Calculated properties

| formula | space group | system | theory | remark | result | measured |
|---|---|---|---|---|---|---|
| Mo2SeSTe2 | - | sheet | GGA-PBEsol | doubtful | electron affinity 4.45 eV | - |
| NaLiAl2S4 | P3m1 | (11-20) surface, 9.6 Å film | GGA-PBE | - | mean nearest-neighbour distance 2.299 angstrom; z_max − z_min of the slab's atomic positions 9.444 angstrom; smallest interatomic separation 2.109 angstrom | - |
| indium(I) iodide (010) surface | Cmcm | 12.5 Å thick film | LDA | - | electron affinity 3.42 eV | - |
| Ge3Sn3Si2 | Cm | - | GFN1-xTB (tight binding) | - | volume 26.6 Å³ per atom | - |
| Nb2CN (11-20) surface | R-3m | 7.9 Å thick film | GGA-PBE | - | mean nearest-neighbour distance 2.111 angstrom; z_max − z_min of the slab's atomic positions 6.404 angstrom; smallest interatomic separation 2.078 angstrom | - |
| half-Heusler NiMnSb | F-43m | (110) surface, 10.4 Å film | GGA-PBE | - | near-Fermi-level density of states (DOS, window half-width ≈ 0.2 eV) 0.366 states/eV per atom; DOS spin polarization near EF 66.85 %; max. atomic spin moment ms 3.835 Bohr magnetons | - |
| GeSb2Se2Te2 | R3m | isolated sheet, 1 ML | LDA | doubtful | VBM depth below vacuum 4.64 eV | - |
| L12 LuPd3 | - | - | GGA-PBEsol | doubtful | near-Fermi-level density of states (DOS, window half-width ≈ 0.4 eV) 0.493 states/eV per atom | - |
| ordered Hf0.25Zr0.75N | Pm-3m | - | GGA-PBEsol | - | ρ_calc 9.021 g/cm³; mean nearest-neighbour distance 2.270 angstrom; lattice constant a 4.540 angstrom; average nearest-neighbor distance around Hf (CN = 6) 2.270 angstrom; average nearest-neighbor distance around Zr (CN = 6) 2.270 angstrom | - |
| PbCdSeTe | R3m | - | PET-MAD-S 1.6 (machine-learned potential) | - | min. optical phonon freq. at Γ (imag. as negative) 52.52 1/cm | - |
| ordered W0.5Mo0.5O3 | P4/n | Mo_W (q = 0) defect, cell size N_atoms = 32 | HSE06@PBE | - | computed max. energy gap near EF 2.303 eV; computed E_LUMO − E_HOMO 2.303 eV | - |
| vanadium tungsten nitride (VWN2) | Pmm2 | - | revPBE | - | near-Fermi-level density of states (DOS, window half-width ≈ 0.4 eV) 0.443 states/eV per atom | - |
| ordered NbAs0.5P0.5 (010) surface | Imm2 | 5.1 Å thick film | GGA-PBEsol | - | near-Fermi-level density of states (DOS, window half-width ≈ 0.2 eV) 0.910 states/eV per atom | - |
| baddeleyite-type hafnium oxide | - | - | MACE-MPA-0+D3(BJ) (machine-learned potential) | - | E_f -3.80 eV atom⁻¹ | formation enthalpy -1145 kJ/mol (298 K, Barin thermochemical tables) |
| copper indium gallium telluride (Cu2InGaTe4) | I-4 | In_i (q = 0) defect, relative to the pure elements, supercell of 32 atoms | GGA-PBE | - | E_f 1.80 eV | - |
| barium silver arsenide (BaAgAs) | P63/mmc | (11-20) face, 9.1 Å thick film | HSE06+D3(BJ) | - | electron affinity 2.66 eV | - |